Calculated properties

When palladium in R-3m is calculated with MACE-MPA-0 (machine-learned potential), the mean atomic volume is 15.6 A^3/atom. Measurements on Pd (Fm-3m) find a volume of 14.71 Å³/atom (diffraction).